Calculated properties

PW91 predicts that CuPt-type GaInP2 (+0.5% uniaxial strain along [0001]) has a mh* (harmonic average over directions) of 0.130 m₀, an energy difference ΔE with respect to the unstrained lattice of 0.222 meV/atom and a uniaxial stress (tension positive) of 0.617 GPa.

DFT-PBEsol predicts that a two-dimensional crystal of Bi2Te2S (+4% biaxial strain in its plane) has a me* of 0.09 m₀.

DFT-PBEsol gives Au7Ag (space group Pmmm) (-0.75% uniaxial strain along [001]) an a of 2.903 Å, a lattice constant b of 5.808 Å, a c of 8.033 Å, a mass density of 18.23 g/cm^3, an average nearest-neighbor distance of 2.868 Å and a minimum first-shell distance around Ag of 2.864 Å.

DFT-PBE gives In2Ag (space group P6/mmm, hexagonal) an average volume per atom of 24 Å^3/atom. Experimentally, In2Ag (I4/mcm) has a volume of 22.17 Å³/atom (diffraction).